GGA-PBEsol gives trigonal gold copper iodide AuCu$_2$I$_3$ in P3m1 (+2.4% uniaxial strain along [11-20], other dimensions held) a calculated lowest direct band-gap energy E$_{dir}$ of 0.463 eV.
SevenNet-l3i5 (machine-learned potential) gives In5AlN6 in Cm (at 2.5 GPa) an average volume per atom of 15 A^3/atom.
DFT-LDA gives cubic scandium selenide ScSe in F$\bar{4}$3m an average volume per atom of 26 A^3/atom. Measurements on ScSe (Fm-3m) find a volume of 20.09 Å³/atom (diffraction).
GGA-PBE predicts that VCo6Ge3Si3 in P6mm has a calculated electronic band gap of 0.0 eV.
r2SCAN+rVV10 predicts that tetragonal lead aluminum hafnium oxide PbAl$_2$HfO$_6$ in P4/mmm has an elastic stiffness coefficient c$_{13}$ of 129.8 GPa, an elastic stiffness coefficient c$_{33}$ of 371.4 GPa, an elastic stiffness coefficient c$_{44}$ of 150.6 GPa, a ν$_{VRH}$ of 0.241, a longitudinal acoustic velocity (polycrystalline average) of 6.758 km/s and a transverse acoustic velocity v$_T$ in polycrystalline form of 3.947 km/s.
PET-MAD-S 1.6 (machine-learned potential) predicts that hexagonal intermetallic GaZr in P$\bar{6}$m2 (remark: without LO-TO splitting) has a maximum zone-center phonon frequency (no LO-TO splitting) of 248 cm⁻¹.
GGA-PBEsol gives M'-YTaO$_4$ in P2/c (+2% uniaxial strain along [001]) a unit-cell edge length a of 5.085 Å, a lattice constant b of 5.384 Å, a lattice constant c of 5.392 Å, a density of 7.571 g/cc, a mean NN distance of 1.984 Å and a shortest center-to-vertex distance in the Y coordination polyhedron of 2.297 Å. In experiments on YTaO4 (M' monoclinic, P2/c), the density is 7.55 g/cm³ (lightly doped phosphor). In experiments on YTaO4 (P2/c), a = 5.109, c = 5.296 Å (powder, synchrotron X-ray diffraction, on the paper's own axes).
r²SCAN predicts that La5Pb3Br in P63/mcm (on the lattice of La5Pb3Cl) has a frequency of the lowest Γ-point optical mode (negative values denote imaginary frequencies) of 34.40 cm⁻¹.